First-principles data

crystal & space group & case & expt. & theory & remark & computed E$_{gap}$ [eV] \\
\hline
niobium pentoxide (Nb$_{2}$O$_{5}$) & Pmm2 & +1.6% biaxial strain in the (010) plane & unstrained Nb2O5 (phase not stated): band gap = 3.49 eV (approximate) & rSCAN & - & 1.8 \\
Sn$_{2}$S$_{3}$Se & Pm & on the lattice of W2S3Se & - & PBE+D3(BJ) & - & 0.0 \\
Ba$_{2}$LaTaO$_{6}$ & C2/m & -1% biaxial strain in the (001) plane & - & HSE06@PBE & - & 5.3 \\
Mn2ZrTiO6 & R3 & - & - & DFT-LDA & not the ground state & 0.4 \\
Hf$_{2}$RuTiO$_{8}$ & C222 & - & - & DFT-LDA & - & 0.0 \\
cadmium indium selenide (CdIn$_{2}$Se$_{4}$) & I$\bar{4}$2m & at 1.5 GPa & CdIn2Se4 (phase not stated) at ambient pressure: band gap = 1.55 eV (298 K) & PBE+D3(BJ) & - & 0.7 \\
copper(I) bromide (CuBr) & - & 2D slab & - & HSE06 hybrid DFT & - & 3.2 \\
antimony trisulfide (Sb$_{2}$S$_{3}$) & - & 2D slab, -2% uniaxial strain in its plane, at right angles to a shortest lattice vector & - & HSE06 hybrid DFT & - & 1.7 \\
2H-tungsten ditelluride & - & +1.5% uniaxial strain along [1-100] & WTe2 (1T' monolayer, Pmn21): band gap = 0.06 eV (monolayer, film, ARPES) & LDA (VWN) & - & 0.8 \\
cubic BaSnO3 & Pm-3m & +1.5% biaxial strain in the (111) plane & unstrained BaSnO3 (perovskite, Pm-3m): band gap = 3.1 eV & HSE06@PBE & - & 2.2 \\
VFeN$_{2}$ & P$\bar{4}$m2 & -3% uniaxial strain along [100] & - & r2SCAN meta-GGA & - & 0.0 \\
Hf$_{3}$ZrO$_{8}$ & P$\bar{4}$2m & +1% uniaxial strain along [001] & - & rSCAN & - & 5.0 \\
berthierite (FeSb$_{2}$S$_{4}$) & Pnma & +2.4% biaxial strain in the (001) plane, other dimensions held & - & PBE0 & - & 2.5 \\
Al2AsSb & R3m & - & - & r2SCAN meta-GGA & - & 0.8 \\
Na2TaNbO6 & P4/mmm & - & - & HSE06@PBE & - & 3.5 \\
CdZrCSe & P3m1 & +2% uniaxial strain along [0001], other dimensions held & - & HSE06 hybrid DFT & - & 1.5 \\
ordered SnSe0.25S0.25Te0.5 & P4/mmm, No. 123 & - & - & r2SCAN+rVV10 & - & 0.0 \\
LiSb$_{3}$S$_{8}$ & P2$_{1}$/c & at 3 GPa & - & HSE06@PBE & - & 0.9 \\
ZrTiSi$_{2}$ & Pmm2 & at 15 GPa & - & r2SCAN meta-GGA & - & 0.0 \\
SrScSn$_{2}$Si$_{2}$ & Amm2 & -1% biaxial strain in the (001) plane & - & GGA-PBE & - & 0.0 \\
KZnLuH$_{6}$ & P3m1 & - & - & revPBE & - & 1.3 \\
Sn$_{3}$SiC$_{4}$ & P$\bar{4}$3m & +0.5% biaxial strain in the (001) plane & - & HSE06@PBE & - & 2.3 \\
ScGaB$_{2}$N$_{4}$ & P$\bar{4}$2m & +0.8% uniaxial strain along [110] & - & SCAN & - & 2.7 \\
germanium selenide (GeSe) & - & 2D slab, +1% uniaxial strain in its plane, at right angles to a shortest lattice vector & - & HSE06 hybrid DFT & - & 1.3 \\